{"compound": "TlUVO6", "space_group": "P21/c", "system": "Si on V's site", "method": "r²SCAN, against HSE06's band edges", "defect's donor level, below the conduction-band bottom [eV]": 2.24, "dopant acceptor level above the valence-band top [eV]": 1.57, "defect's deepest level, from the nearer band edge [eV]": 1.57}
{"compound": "rhombohedral germanium arsenide", "space_group": "No. 148", "method": "HSE06 hybrid DFT", "calculated band gap [eV]": 1.90, "expt.": "GeAs (monoclinic layered, C2/m): band gap = 0.8 eV (single crystal, 77 K, scanning tunnelling spectroscopy)"}
{"compound": "triclinic ZnGa2AlGeN5", "space_group": "No. 1", "method": "r²SCANh", "volume [Å³ per atom]": 11.1}
{"compound": "(100) cubic GeSi7 surface", "space_group": "No. 215", "method": "r2SCAN meta-GGA", "remark": "may be polar", "surface energy [J/m²]": 1.41}
{"compound": "monoclinic Mg2In2Se5", "space_group": "No. 6", "method": "HSE06 hybrid DFT", "calculated least direct gap [eV]": 1.45}
{"compound": "monoclinic BaLu2Hf4S12", "space_group": "No. 12", "method": "DD-RSH-CAM with spin-orbit coupling", "calculated band gap [eV]": 3.09}
{"compound": "(13-1) monoclinic Sr4GeTe2 surface", "space_group": "No. 9", "method": "r²SCAN+rVV10", "remark": "may be polar", "surface energy [J/m²]": 0.75}
{"compound": "(001) tetragonal Ta3Sb surface", "space_group": "No. 129", "method": "r2SCAN meta-GGA", "work function [eV]": 4.49}
{"compound": "monoclinic NH4Cu2Mg2Br7", "space_group": "No. 7", "method": "HSEsol", "volume [Å³ per atom]": 22.1}
{"compound": "cubic Li3AcN2", "space_group": "No. 206", "method": "r2SCAN meta-GGA", "net moment [μB per atom]": 0.00}
{"compound": "tetragonal Pr2SeS2", "space_group": "No. 122", "method": "r²SCAN+rVV10", "bulk modulus [GPa]": 72}
{"compound": "(331) platinum surface", "method": "r2SCAN meta-GGA", "work function [eV]": 5.41, "expt.": "work function = 5.12 eV ((331) face, relative to total-emission value 5.32 eV, field emission)"}
{"compound": "tetragonal MgZrRh2", "space_group": "No. 123", "method": "r2SCAN meta-GGA", "volume [Å³ per atom]": 16.3}
{"compound": "triclinic Cu16Zn8Ge7SiS32", "space_group": "No. 1", "system": "spin-restricted", "method": "r²SCANh", "density [g/cm³]": 4.35}
{"compound": "cubic Ag3In2(PO4)3", "space_group": "No. 230", "system": "point defect N_O", "method": "r²SCAN, against HSE06's band edges", "defect's acceptor level, above the valence-band top [eV]": 2.16, "depth of N's deepest level [eV]": 1.44}
{"compound": "TiNiH3", "space_group": "Cmcm", "method": "r2SCAN meta-GGA", "density [g/cm³]": 5.35, "energy above competing phases [meV/atom]": -11, "cohesive energy [eV/atom]": 3.62, "states at Fermi level [per eV per atom]": 0.32}
{"compound": "(210) orthorhombic HfGe surface", "space_group": "No. 62", "system": "slab: large", "method": "the study of adsorption in HSE06 (starting from r²SCAN's structures)", "adsorption energy of H by HSE06 [eV]": -0.11, "adsorption energy of N by HSE06 [eV]": -0.68, "adsorption energy of H less that of N by HSE06 [eV]": 0.57}
{"compound": "trigonal CsSn7Se14", "space_group": "No. 147", "method": "r²SCAN+rVV10", "volume [Å³ per atom]": 36.0}
{"compound": "sulvanite-type copper vanadium telluride", "system": "neutral point defect v_Cu", "method": "r2SCAN meta-GGA", "change of the net moment by a vacancy [μB]": 0.00}
{"compound": "GeNb3N4", "space_group": "P-3m1", "method": "r2SCAN meta-GGA", "shear modulus [GPa]": 106, "Young's modulus [GPa]": 276}
{"compound": "orthorhombic FePd3Tl", "space_group": "No. 65", "method": "r2SCAN meta-GGA", "remark": "the magnetic order is undecided", "largest atomic moment [μB]": 3.47, "magnetisation [T]": 0.56, "size of the spin polarisation at Fermi level [%]": 37, "lead of parallel spins over the best other order [meV per magnetic atom]": 1}
{"compound": "ThOs4Sb12", "space_group": "Im-3", "method": "the study of doping limits (r²SCAN+rVV10, against HSE06's band edges)", "p-type doping limit above the valence-band top [eV]": -0.45, "n-type doping limit below the conduction-band bottom [eV]": 0.47}
{"compound": "(20-3) monoclinic Ti4TaW5N10 surface", "space_group": "No. 8", "method": "r2SCAN meta-GGA", "surface energy [J/m²]": 2.86}
{"compound": "(10-12) trigonal MgHf2N3 surface", "space_group": "No. 164", "system": "slab: large", "method": "the study of adsorption in BEEF-vdW (on RPBE's structures)", "spread of the adsorption energy of H over BEEF-vdW's ensemble [eV]": 0.25}
{"compound": "cubic Sc2CuAl", "space_group": "No. 225", "method": "r²SCAN+rVV10", "net moment [μB per atom]": 0.00}
{"compound": "NiAs-type MgSe", "space_group": "P63/mmc", "method": "HSE06 hybrid DFT", "energy of formation [eV per atom]": -1.39, "expt.": "MgSe (Fm-3m): formation enthalpy = -293 kJ/mol, or -1.52 eV/atom (powder, tabulated experimental enthalpy)"}
{"compound": "BaGd2NiO5", "space_group": "Immm", "method": "r2SCAN meta-GGA", "bulk modulus [GPa]": 140}
{"compound": "orthorhombic TiSiTe4", "space_group": "No. 36", "method": "HSE06 hybrid DFT", "calculated band gap [eV]": 0.87}
{"compound": "tetragonal AlTi8Sn7F48", "space_group": "No. 123", "method": "r2SCAN meta-GGA", "density [g/cm³]": 2.94, "energy above competing phases [meV/atom]": 101, "cohesive energy [eV/atom]": 4.83}
{"compound": "(0001) trigonal Ni5Al4As2 surface", "space_group": "No. 164", "system": "spin-restricted", "method": "r2SCAN meta-GGA", "surface energy [J/m²]": 0.07}
{"compound": "CsTbS2", "space_group": "R-3m", "system": "(10-14) surface", "method": "r²SCAN+rVV10", "surface energy [J/m²]": 0.48}
{"compound": "monoclinic Na18AuV5Cl36", "space_group": "No. 10", "method": "HSE06 hybrid DFT", "volume [Å³ per atom]": 28.5}